Simulation summary

Cs₂TlMnCl₆ in No. 225 by HSE → calculated band-gap energy 0.0 eV
Hf₃NiGe₂(100) surface in No. 62, 10.6 Å thick by HISS → calculated band-gap energy 0.0 eV
SrFeN2 in P21/c by HSE → calculated band-gap energy 0.0 eV
Mg₂HgSe₃(010) surface in No. 9, 12.7 Å thick by HSE → calculated band-gap energy 2.5 eV
SrPd₄Si₂(001) surface in No. 136, 5.6 Å thick by GGA-PBEsol → calculated band-gap energy 0.0 eV
CoPd₄Al₅(110) surface in No. 123, 8.5 Å thick by HSE → calculated band-gap energy 0.0 eV
Sr2Nb2O7 in Cmc21 by HSE → calculated band-gap energy 4.2 eV [observed: band gap 3.9 eV (layered perovskite)]
CaAuBiSe₃ in No. 11 by GGA-PBEsol → calculated band-gap energy 0.0 eV
monoclinic silver carbonate by GGA-PBEsol → calculated band-gap energy 0.5 eV [observed: band gap 2.36 eV (monoclinic, powder, UV-vis diffuse reflectance)]
YPd₂Ga, (100) slab, approx. thickness 7 Å, Al instead of the outermost Ga by BEEF-vdW → calculated band-gap energy 0.0 eV
Cr₄AuGeC₂ in No. 187 by HSE → calculated band-gap energy 0.0 eV
TaRh2Ga in P4/mmm, (110) surface, 8.1 Å film by HISS+SOC → calculated band-gap energy 0.0 eV
Pd₃Cu₂ in No. 123 by HSE → calculated band-gap energy 0.0 eV
RuCuAl4 in P4/nbm by HSE → calculated band-gap energy 0.0 eV
Ga2V2O7 in C2/m by GGA-PBEsol (remark: doubtful: the gap is so narrow that the bands may be crossed or inverted) → calculated band-gap energy 0.1 eV
NbRh₂Zn(100) surface in No. 139, 4.0 Å thick by HSE → calculated band-gap energy 0.0 eV
CoNiAs in F-43m, (110) surface, 9.5 Å film by HSE → calculated band-gap energy 0.0 eV
RbSc₅Te₈ in No. 12 by M06-HF → calculated band-gap energy 5.9 eV
Ta₃W₂Mo₂(010) surface in No. 2, 11.9 Å thick by r2SCAN+SOC → calculated band-gap energy 0.0 eV
Al₄CS₄ in No. 36 by mBJ → calculated band-gap energy 3.6 eV
Ti₆CuNi in No. 123 by SG4 → calculated band-gap energy 0.0 eV
AlN (aluminum nitride) in No. 136, (110) face, 16.8 Å thick by HSE → calculated band-gap energy 3.6 eV [observed: bulk AlN (phase not stated): band gap 5.9 eV (298 K, listed as indirect)]
MgLa₂ in No. 69 by DFT-LDA → calculated band-gap energy 0.0 eV
Mo₂Rh₄CoNi in No. 46 by HSE → calculated band-gap energy 0.0 eV
Ba₂SnTe₃(001) surface in No. 15, 13.6 Å thick by HSE → calculated band-gap energy 2.2 eV
Y2InGaAl4 in P4/mmm by HSEsol → calculated band-gap energy 0.0 eV
Y₃ScIr₄ in No. 123 by DFT-LDA → calculated band-gap energy 0.0 eV
ErNiAl in No. 189 by TASK → calculated band-gap energy 0.0 eV
FeCo₃Sn₄ in No. 229 by OFR2 → calculated band-gap energy 0.0 eV
RbNa₂TaSe₄(100) surface in No. 121, 3.8 Å thick by HSE → calculated band-gap energy 2.8 eV
Ba₃NiRu₂Ir₃Sb₆ in No. 22 by r2SCAN+rVV10 → calculated band-gap energy 0.0 eV
YTi₆Sn₄ in No. 166 by DFT-LDA → calculated band-gap energy 0.0 eV